DFT (LDA) run on MgCdZn3O5 in Imm2, no. 44 finished: CBM effective mass = 0.16 m0
DFT-r2SCAN run on Ba2Li in I4/mcm, no. 140, at the lattice parameters of Ba2Zn finished: lowest zone-center optical phonon frequency (negative if imaginary) = -36.17 cm^-1
DFT-r2SCAN run on KAs4O6Br in P6/mmm, no. 191 finished: cell volume per atom = 18.1 Å3/atom [observed: volume 17.91 Å³/atom (diffraction)]
DFT (LDA) run on Sc2InAlN4 in Cmmm, no. 65 finished: ΘD (elastic) = 783.0 K
DFT-r2SCAN run on AuAsO2 in P21/m, no. 11, (001) in-plane biaxial strain of +1.6%, no out-of-plane cell relaxation (remark: doubtful: this method may have relaxed the cell to another structure than the given one) finished: lowest zone-center optical phonon frequency (negative if imaginary) = 65.29 cm^-1, average electronic part of the relative permittivity = 5.936
DFT-r2SCAN run on IrAsTe in Pmn21, +2% biaxial strain in the (100) plane (remark: without LO-TO splitting) finished: highest phonon wavenumber at q = 0 (without LO–TO splitting) = 253 cm^-1
DFT-r2SCAN run on CaCdHf2O6 in Imm2, no. 44 finished: lowest zone-center optical phonon frequency (negative if imaginary) = 66.25 cm^-1, average electronic part of the relative permittivity = 4.377, polarization-averaged long-wavelength refractive index = 2.092
DFT-r2SCAN run on GaNbO4 in P21212 finished: formation energy per atom = -2.50 eV/atom
B1WC run on Cd2PbZnSe4 in I-42m finished: cell volume per atom = 28.6 Å3/atom
DFT-PBEsol run on CdTlGaSe2Te2 in C2 finished: isotropic aggregate VS = 1.521 km/s, ΘD (elastic) = 161.2 K
PET-OMAD-S (machine-learned potential) run on CdHg2TeSSe in P21, no. 4 finished: cell volume per atom = 29.1 Å3/atom
DFT-HSE06 run on Hf3Si4C7 in R3m, no. 160 finished: formation energy per atom = -0.10 eV/atom
DFT-PBEsol run on Cr2Mn3Al in P4/mmm, no. 123, (001)-plane biaxial strain: +1.5% finished: lowest zone-center optical phonon frequency (negative if imaginary) = 82.58 cm^-1
DFT-PBEsol run on MnNi3Ga2 in P-3m1, no. 164 (remark: without LO-TO splitting) finished: highest phonon wavenumber at q = 0 (without LO–TO splitting) = 261 cm^-1
PET-MAD-S 1.6 (machine-learned potential) run on cubic perovskite KTaO3, (110)-plane biaxial strain: +1.5% finished: cell volume per atom = 13.0 Å3/atom [observed: unstrained KTaO3 (Pm-3m): volume 12.69 Å³/atom (298 K, diffraction)]
DFT-PBEsol run on Pt6CuSb in Fm-3m, no. 225 finished: K0 = 239 GPa